Simulation summary

Within DFT (PBEsol), SrIr3Ga2 in P6/mmm is found to have a shear modulus (Hill average) of 79.77 GPa, a Young's modulus (Hill average) of 206.6 GPa, an elastic constant C11 of 258.4 GPa, an elastic constant C12 of 94.52 GPa, an elastic constant C13 of 130.4 GPa and an elastic constant C33 of 298.1 GPa.
As measured, BeS (F-43m) has a band gap of 5.5 eV. Within SCAN0, wurtzite BeS is found to have a calculated band gap of 5.56 eV.
Within HISS+SOC, CuCd2GaSe4 in I-42m, No. 121 is found to have a calculated band gap of 1.76 eV.
Within r2SCAN meta-GGA, Rb2HfCl2Br4 in C2/m, No. 12 (remark: without LO-TO splitting) is found to have a highest zone-center phonon of 296 cm-1.
Within r2SCAN+SOC, AgInSTe in I2_12_12_1, No. 24 (remark: doubtful: it includes the strain energy of another functional's geometry) is found to have a formation energy of -0.45 eV/atom.
Within HSE06+D3, Be4Se3S in I4mm is found to have a density of 3.505 g/cm³, a mean distance to the nearest neighbour of 2.163 Å, a lattice constant a of 5.039 Å, a lattice constant c of 11.38 Å, a mean distance from Se to its 4 nearest neighbours of 2.240 Å and a mean distance from S to its 4 nearest neighbours of 2.117 Å.
NiPt2Au9 in C2/m, No. 12 (-1.5% equibiaxial strain in (001)) was studied in EAM (force field) (remark: without LO-TO splitting), where its highest zone-center phonon equals 171 cm-1.
When LaNbO4 (C2/c) is measured, the highest zone-centre phonon is 803 cm⁻¹ (at room temperature, by Raman spectroscopy, on a polycrystal). Within r2SCAN meta-GGA, LaNbO4 in F-43m (remark: without LO-TO splitting) is found to have a highest zone-center phonon of 928 cm-1.
Within PET-OMat-S (machine-learned potential), In2Ga2As2PSb in Cmm2, No. 35 is found to have a shear modulus (Hill average) of 29.20 GPa, a Young's modulus (Hill average) of 73.65 GPa, a highest zone-centre vibration of the computed cell of 287.1 cm⁻¹, an energy of mixing from In2Ga2P3Sb and In2Ga2As3Sb in the Cmm2 structure of 2.744 meV/atom, a Poisson's ratio (Hill average) of 0.261 and a Vickers hardness (empirical estimate) of 4.409 GPa.
Within PET-OMAD-S (machine-learned potential), NaCaP in P-62m, No. 189 (remark: without LO-TO splitting) is found to have a highest zone-center phonon of 290 cm-1.
Ru2Al3 in I4/mmm, No. 139 (+1.12% shear, axes [100] and [001]) was studied in r2SCAN meta-GGA, where its lowest optical phonon at the zone centre (negative if imaginary) equals 148.2 cm⁻¹.
Within PBEsol+SOC, CoCuTi2 in Imm2 is found to have a density of states within about 0.2 eV of the Fermi level of 0.920 states/eV per atom.
Within DFT (PBEsol), GePtO4 in I4_1md, No. 109 (remark: without LO-TO splitting) is found to have a highest zone-center phonon of 818 cm-1.
Ca2GeTe3 in P-3m1, No. 164 was studied in DFT (PBEsol), where its electron effective mass equals 0.21 m_e.
TiSnTe4 in P3m1, No. 156 (in the ZrSnTe4 lattice) was studied in DFT-LDA, where its density of states within about 0.2 eV of the Fermi level equals 0.601 states/eV per atom.
Y2ScInN4 in Pmm2, No. 25 (uniaxially strained by -1.2% along [001]) was studied in PBE0-1/3, where its calculated smallest direct gap equals 3.204 eV.
Cs2Li4BrCl5 in I-42m was studied in DFT-LDA, where its formation energy equals -2.01 eV/atom.
Measurements on ZnTa2O6 (Pbcn) find a volume of 11.32 Å³/atom (diffraction). Within r2SCAN+D3(BJ), ZnTa2O6 in C2/m is found to have a volume of 12.1 Å³/atom.
Nb2CuGe in P4/mmm, No. 123 was studied in N12, where its density of states within about 0.2 eV of the Fermi level equals 0.424 states/eV per atom and its mean Fermi velocity equals 5.343 10⁵ m/s.
Mg2Pb2SSe3 in P3m1, No. 156 was studied in SCAN, where its hole mass (harmonic mean over directions) equals 0.581 m_e.
Within TASK, CaAl2C2 in P-3m1, No. 164 is found to have an electron effective mass of 0.39 m_e.
HfVSi in P4/nmm, No. 129 was studied in DFT (PBEsol), where its resistivity from phonons at 300 K (in the basal plane) equals 14.02 μΩ cm, its resistivity from phonons at 300 K (along c) equals 30.16 μΩ cm, its electron-phonon coupling constant λ equals 0.227 and its electrons' mean free path at 300 K equals 9.838 nm.
Within HSE06 hybrid DFT, MgB2C2 in Pnnm, No. 58 is found to have a calculated smallest direct gap of 2.618 eV.
Within rev-vdW-DF2, HfTeCl2 in R3m, No. 160 is found to have an elastic constant C13 of 41.71 GPa, an elastic constant C33 of 94.18 GPa, an elastic constant C44 of 34.74 GPa, a Poisson's ratio (Hill average) of 0.368, a longitudinal speed of sound in a polycrystal of 3.801 km/s and a transverse speed of sound in a polycrystal of 1.739 km/s.